Computed values

compound; space group; system; experiment; method; remark; highest phonon wavenumber at q = 0 (without LO–TO splitting) [cm^-1]
MgCdSSe; Pmm2, #25; -3% biaxial strain in the (001) plane; -; DFT-PBEsol; without LO-TO splitting; 335
beta-SbO2; C2/c; +1.5% uniaxial strain along [100]; -; PET-OMAD-S+D3(BJ) (machine-learned potential); without LO-TO splitting; 752
NaInS2; R-3m, #166; on the lattice of NaBiS2; NaInS2 (rhombohedral layered, R-3m): highest zone-centre phonon 293 cm⁻¹ (film, 300 K, Raman); DFT-PBEsol; without LO-TO splitting; 246
Ga2AlSb3; I-4m2, #119; -3% biaxial strain in the (001) plane; -; DFT-PBEsol; without LO-TO splitting; 344
tetragonal SrC2; I4/mmm; +3% uniaxial strain along [001], other dimensions held; unstrained SrC2 (I4/mmm): highest zone-centre phonon 1852 cm⁻¹ (Raman); DFT-PBE; without LO-TO splitting; 1840
Ca3Hf3Ge2C2; P-4m2, #115; -; -; PET-MAD-S 1.6 (machine-learned potential); without LO-TO splitting; 679
rock-salt silver bromide; Fm-3m, #225; -; highest zone-centre phonon 79 cm⁻¹ (290 K, far-infrared reflection); PW91; without LO-TO splitting; 72
SiGe; P-6m2, #187; +1.6% uniaxial strain along [11-20]; Si0.5Ge0.5 (diamond-type random alloy, Fd-3m): highest zone-centre phonon 490 cm⁻¹ (film, 300 K, Raman scattering); GFN1-xTB (tight binding); without LO-TO splitting; 428
hcp Gd; P63/mmc; -; -; DFT-PBEsol; without LO-TO splitting; 98
lithium fluoride; F-43m, #216; -; LiF (Fm-3m): highest zone-centre phonon 305.2 cm⁻¹; DFT-PBE; without LO-TO splitting; 414
YHfCu2Si4; P4mm, #99; -; -; PET-MAD-S 1.6 (machine-learned potential); without LO-TO splitting; 354
B2 LaHg; -; -1.5% biaxial strain in the (001) plane; -; DFT-PBEsol; without LO-TO splitting; 81